Simulation summary

## Hf2WTiO8 in C222, orthorhombic
DFT-PBEsol results
magnetic moment: 0.13 μB per atom

## IrTl2PO8 in Cmmm
DFT (LDA) results
remark: doubtful: the smearing may have much effect on the result
magnetic moment: 0.05 μB per atom

## Ti5Mg4 in I4/mmm, tetragonal
DFT-r2SCAN results
magnetic moment: 0.14 μB per atom

## Mn4NiAl5 in P4/mmm, tetragonal, +2% biaxial strain in the (100) plane, other dimensions held
DFT-r2SCAN results
magnetic moment: 1.12 μB per atom
experimental value: unstrained Ni0.2Mn0.8Al (alloy, Pm-3m): saturation moment per atom = 0.62 μB (4 K, vibrating sample magnetometry)

## TmMn2Ge2 in I4/mmm
HSE03 results
magnetic moment: 1.85 μB per atom

## FePdCu2 in I-4m2, spins parallel
DFT-PBEsol results
magnetic moment: 0.82 μB per atom

## AlFeO3 in R-3c, rhombohedral
DFT-PBEsol results
magnetic moment: 0.20 μB per atom
experimental value: AlFeO3 (orthorhombic, Pna21): saturation moment per atom = 0.08 μB (powder, approximate, spontaneous magnetization per Fe)

## Ti2Mn2VFeAl2 in P-4m2
HLE17 results
remark: doubtful
magnetic moment: 0.99 μB per atom

## CaNiAl3O7 in Cmme, orthorhombic
DFT-r2SCAN results
magnetic moment: 0.00 μB per atom

## MgV3N in Pm-3m, cubic, on the lattice of MgTi3N
TPSS results
magnetic moment: 0.47 μB per atom

## FePt2Mn in Pmmm, orthorhombic
DFT-HSE06 results
remark: not the ground state; doubtful: it relaxed to a cell whose proportions differ from the given one's by over 8%
magnetic moment: 2.13 μB per atom

## MgLa2CoO6 in R-3, rhombohedral, +1.6% uniaxial strain along [0001], other dimensions held
optB86b-vdW results
magnetic moment: 0.10 μB per atom

## lead cobalt tungstate in C2/m, monoclinic
PBEsol+SOC results
magnetic moment: 0.30 μB per atom

## TiNb3SSe7 in Pm, monoclinic
HSE12s results
magnetic moment: 0.25 μB per atom

## PtRuF6 in P312, trigonal
DFT-r2SCAN results
magnetic moment: 0.00 μB per atom

## D022 VPt3
WC results
magnetic moment: 0.15 μB per atom
experimental value: saturation moment per atom = 0.025 μB (4.2 K, high-field magnetization to 150 kOe)

## Mn3PtN in P-4m2, tetragonal
DFT-HSE06 results
magnetic moment: 0.00 μB per atom

## AlMn in P4/mmm, tetragonal, +2.4% biaxial strain in the (001) plane, other dimensions held
WC results
remark: not the ground state
magnetic moment: 0.00 μB per atom

## Sc4FeCo in P4/mmm, tetragonal
DFT (LDA) results
magnetic moment: 0.00 μB per atom

## TiV2CrN4 in Imma, orthorhombic, Imma order with 62% unlike pairs
SOGGA results
remark: doubtful
magnetic moment: 0.15 μB per atom

## Ni3Pb in Pm-3m, on the lattice of Pd3Pb
PBEsol+SOC results
magnetic moment: 0.00 μB per atom

## Mn4Co3Pd in P4/mmm
DFT-HSE06 results
magnetic moment: 2.46 μB per atom

## Ti3Cu4 in I4/mmm
LDA (VWN) results
remark: doubtful: the smearing may have much effect on the result
magnetic moment: 0.00 μB per atom

## Fe4Pd3 in I4/mmm, tetragonal
DFT-PBEsol results
magnetic moment: 1.76 μB per atom

## CoAg6Al in P4/mmm, tetragonal
SOGGA results
magnetic moment: 0.00 μB per atom

## NdCuO3 in Pm-3m, cubic
DFT-PBEsol results
magnetic moment: 0.57 μB per atom

## FeBSi in C2/m, monoclinic
AM05 results
magnetic moment: 0.16 μB per atom

## Os2Fe4GaSn in Amm2, orthorhombic
rVV10 results
magnetic moment: 1.14 μB per atom

## PbFe2F6 in P-31m, trigonal
r²SCAN+rVV10 results
magnetic moment: 0.89 μB per atom

## MoMnCu6 in P-6m2, hexagonal
DFT-PBEsol results
remark: not the ground state
magnetic moment: 0.49 μB per atom

## MnO4 in P2/m, spins alternating (001) planes
rev-vdW-DF2 results
magnetic moment: 0.00 μB per atom

## Fe3Ni in P63/mmc, at 8 GPa
DFT-PBEsol results
magnetic moment: 0.70 μB per atom